DFT results

| Formula | Space group | Case | experiment | Functional | Result |
|---|---|---|---|---|---|
| CoMnAs2 | Pmn21, #31 | at 4 GPa | - | MACE-MPA-0 (machine-learned potential) | volume 14 Å³/atom |
| GeSi2O6 | C222, #21 | +3% biaxial strain in the (010) plane | - | HSE06@PBE | calculated band gap 6.3 eV |
| BaPbSr2Hf4O12 | I4/mmm, #139 | +1% biaxial strain in the (001) plane | - | r²SCAN | volume 14 Å³/atom |
| In3Ga2N5 | R-3m | - | - | MACE-MPA-0 (machine-learned potential) | elastic constant C44 87.83 GPa; Poisson's ratio (Hill average) 0.288; longitudinal speed of sound in a polycrystal 6.146 km/s; transverse speed of sound in a polycrystal 3.351 km/s; elastic Debye temperature 490.5 K |
| Ni3Cu3In2 | R-3m | - | - | MACE-MPA-0 (machine-learned potential) | energy of formation 0.0 eV/atom |
| MnCoAs4 | P2/m, #10 | +2% biaxial strain in the (001) plane | - | GGA-PBEsol | longest distance from As to its first shell of neighbours 2.547 Å; strain normal to the (001) plane -0.727 % |
| tellurium (Te) | Pm-3m, #221 | at 2 GPa | Te (P3121) at ambient pressure: volume = 33.94 Å³/atom (diffraction) | DFT-LDA | volume 30 Å³/atom |
| Cr2B | I4/mcm | - | volume = 9.67 Å³/atom (diffraction) | SevenNet-l3i5 (machine-learned potential) | volume 9 Å³/atom |
| Ga5As4Sb | Cm | +4.5% uniaxial strain along [010] | - | HSE06@PBE | calculated band gap 0.2 eV |
| MgPb2Zn5Te8 | P3m1, #156 | on the lattice of MgCd2Zn5Te8 | - | HSE06@PBE | calculated band gap 1.0 eV |
| gallium monosulfide (GaS) | R3m, #160 | +2.4% uniaxial strain along [0001] | unstrained GaS (P63/mmc): volume = 21.57 Å³/atom (diffraction) | PBEsol+D3(BJ) | volume 21 Å³/atom |
| NaLiAl2Se4 | C2221, #20 | - | - | MACE-MPA-0 (machine-learned potential) | energy of formation -1.0 eV/atom |